Crystal  Symmetry  System  Method  Calculated band gap [eV]  experimental value
NiAg3In2  P2/m  -  r²SCAN+rVV10  0.00  -
LiCo2Si  Fm-3m  in the LiRh2Si lattice  HISS  0.00  -
Rb2AuCl  R-3m  -  revM11  7.00  -
10H-ZnS  P63mc  (11-20) biaxial strain, ε_∥ = +1.5%, ε_⊥ = 0  r2SCAN  2.53  unstrained ZnS (phase not stated): band gap = 3.8 eV (298 K)
Al3P2Sb  I-4m2  -  HSE06  1.69  -
La4Ti3O12  R-3  (11-20)-plane biaxial strain: +1.2%  HSE06  4.57  unstrained La4Ti3O12 (R-3): band gap = 3.95 eV (powder, diffuse reflectance onset)
NaYIn2Br6  R3  -  HISS  4.56  -
MoAu  Pmmn  in the TaAu lattice  r2SCAN  0.00  -
GeTiS2Se2  P3m1  -  PBEsol+DMFT  0.00  -
Pt6AgSb  Fm-3m  in the Pt6CuSb lattice  HSE06  0.00  -
LaSbO4  I41/a  -  LDA  2.60  -
SrCaZnTe3  Cmcm  -  PBEsol  1.41  -
Ba2CuAgCd2S5  Cm  +2.25% biaxial strain in the (001) plane, other dimensions held  HSE06  1.87  -
Zr6PtAl2  P-62m  -  vdW-DF3-opt2  0.00  -
Pb3HgSe4  P4/mmm  -  LDA  0.00  -
LaYW2N6  Amm2  -  HSE06  2.11  -
CaO  P63/mmc  -  HSE06  4.83  CaO (Fm-3m): band gap = 6.9 eV (direct, from optical data)
wurtzite AlSb  P63mc  -  HISS  1.89  AlSb (cubic, F-43m): band gap = 1.62 eV (298 K)
BeHg3Te2S2  Cmm2  -  HISS+SOC  1.16  -
MgAuGaSe3  Cm  -  HISS  1.05  -
I8BrCl3  P1  -  HSE06+D3(BJ)  2.36  -
SnZnS2  C2  -  HSE06  1.03  -
RbLi2BiBr3Cl3  P1  -  HSE06  4.47  -
BaCaAu2Sb2  P-3m1  -  HSE06  0.00  -
CdHg2Mn2O5  R3m  -  HSE06  0.00  -
CdZn4S5  R3m  on the lattice of CdZn4Se5  LDA  1.03  CdZn4S5 (alloy, F-43m): band gap = 3.25 eV (film, 190 nm, optical absorption)
MgZnO2  P-4m2  at p = 5 GPa  PBEsol  2.02  Mg0.5Zn0.5O (alloy): band gap = 4.5 eV (film)
W2V4C5Si  P3m1  -  optB88-vdW  0.00  -
Sr2CdTeO6  Fm-3m  -  HSE06  3.31  Sr2CdTeO6 (P21/c): band gap = 3.8 eV (powder, diffuse reflectance)
ScCu2GaO4  P-3m1  at 12 GPa  HSE06  2.87  -
LaYO4  Cm  -  HSE06  5.56  -
SnGeO4  Cmmm  (001)-plane biaxial strain: -1.5%  r2SCAN  1.95  -